First-principles data

With B3PW91, we obtain for NaLiZnS2 (Cm) (on the lattice of NaLiMnS2) a calculated band gap of 3.22 eV. In experiments on unstrained NaLiZnS2 (alloy, P-3m1), the band gap is 3.41 eV (UV-Vis transmission). With r2SCANh, we obtain for rhombohedral CBrAs (No. 160) ((0001) biaxial strain, ε = -0.5%) a calculated band gap of 3.88 eV. Calculations on trigonal TaPt2S2Se4 (No. 156) (fixed TaSn2S2Se4 cell) with DFT-LDA yield a calculated band gap of 0.00 eV. Calculations on tetragonal Cr4Ru (No. 87) ((100) biaxial strain, ε = -2%) with DFT (PBEsol) yield a calculated band gap of 0.00 eV. With r2SCAN+D3(BJ), we obtain for rhombohedral Cu6Sn (No. 166) ((10-10) biaxial strain, ε = +2.25%) a calculated band gap of 0.00 eV. Calculations on Sb7O5F11 (C2) with hybrid DFT (HSE06) yield a calculated band gap of 4.76 eV. With DFT (PBEsol), we obtain for rhombohedral RbBrI6 (No. 166) a calculated band gap of 0.69 eV. With hybrid DFT (HSE06), we obtain for monoclinic MgSiN2 (magnesium silicon nitride) (No. 8) (fixed MgGeN2 cell) a calculated band gap of 3.42 eV. Experimentally, unstrained MgSiN2 (wurtzite-type superstructure, orthorhombic, Pna21) has a band gap of 5.6 eV (powder, X-ray absorption and emission spectroscopy). With DFT (PBEsol), we obtain for trigonal Ti3MoAl2 (No. 164) (+1.5% strain along [0001], no Poisson relaxation) a calculated band gap of 0.00 eV. Calculations on monoclinic Li2ZnSiO4 (lithium zinc orthosilicate) (No. 12) with DFT (PBEsol) yield a calculated band gap of 3.66 eV. With vdW-DF-cx, we obtain for wurtzite InP (P63mc) a calculated band gap of 0.55 eV. In experiments on InP (P63mc), the band gap is 1.42 eV (nanostructure, 300 K, photoluminescence). Calculations on monoclinic Ca8Te3SeH8 (No. 12) (fixed Sr8Te3SeH8 cell) with DFT (r2SCAN) yield a calculated band gap of 1.65 eV. With DFT (r2SCAN), we obtain for hexagonal Ni5Cu (No. 187) ((0001) biaxial strain, ε = +1.5%) a calculated band gap of 0.00 eV. Calculations on trigonal LaSiTe3 (No. 162) with rev-vdW-DF2 yield a calculated band gap of 0.76 eV. Calculations on tetragonal FePdNi (No. 107) with WC yield a calculated band gap of 0.00 eV. With evGW0@r2SCAN, we obtain for trigonal MoCl6 (No. 162) (under 0.5 GPa pressure) a calculated band gap of 2.71 eV. Calculations on tetragonal CH4N2Se (No. 129) (under 0.5 GPa pressure) with GW (G₀W₀@r2SCAN) yield a calculated band gap of 6.44 eV. Calculations on wurtzite germanium carbide (-2.25% (0001) biaxial strain, out-of-plane dimension fixed) with HSE06@PBE yield a calculated band gap of 3.09 eV. With HSE06+D3, we obtain for orthorhombic CO2 (carbon dioxide) (No. 62) (Pnma symmetry before optimization) a calculated band gap of 8.37 eV. Calculations on monoclinic Si2H7NS (No. 9) ((001) biaxial strain, ε = -0.75%) with rVV10 (remark: doubtful: the cells may differ in a second way, such as a distortion that only some of them made, so their differences needn't come from the stated change) yield a calculated band gap of 2.87 eV. Calculations on tetragonal Mg2SnSiAs4 (No. 82) ((100) biaxial strain, ε = -2%) with DFT (r2SCAN) yield a calculated band gap of 1.62 eV. Calculations on orthorhombic ordered Sn0.2Si0.8 (No. 44) with DFT-LDA yield a calculated band gap of 0.00 eV. Calculations on orthorhombic AgInSe2 (AISe) (No. 40) with OFR2 yield a calculated band gap of 0.00 eV. As measured, AgInSe2 (chalcopyrite, I-42d) has a band gap of 1.24 eV (300 K). With hybrid DFT (HSE06), we obtain for hexagonal Mg3Ni2PdGa3 (No. 174) a calculated band gap of 0.00 eV. Calculations on tetragonal Be3Hg2S3Te2 (No. 119) with vdW-DF3-opt1 (remark: doubtful: the gap is so narrow that the bands may be crossed or inverted) yield a calculated band gap of 0.03 eV. Calculations on CsCl-type RhIn (ε_[111] = +0.5%, uniaxial) with hybrid DFT (HSE06) yield a calculated band gap of 0.00 eV. With DFT (PBEsol), we obtain for trigonal MgZn2O3 (No. 156) (ε_[11-20] = +2.4%, uniaxial) a calculated band gap of 1.12 eV. Experimentally, MgZn2O3 (alloy, P63mc) has a band gap of 3.99 eV (film, optical transmission). With hybrid DFT (HSE06), we obtain for monoclinic Y2ScGaN4 (No. 12) (fixed Y2ScInN4 cell) a calculated band gap of 1.66 eV. With GW (G₀W₀@HSE06), we obtain for trigonal Al3B3N3SbP2 (No. 157) a calculated band gap of 1.78 eV. With HSEsol, we obtain for Co2ZrSi2 (I4/mmm) a calculated band gap of 0.00 eV. With hybrid DFT (HSE06), we obtain for BaTl2Se2O8 (R-3m) (+1.8% shear strain between [0001] and [11-20]) a calculated band gap of 5.46 eV. With DFT-LDA, we obtain for Fe3Ge2 (R-3m) (spins parallel) a calculated band gap of 0.00 eV.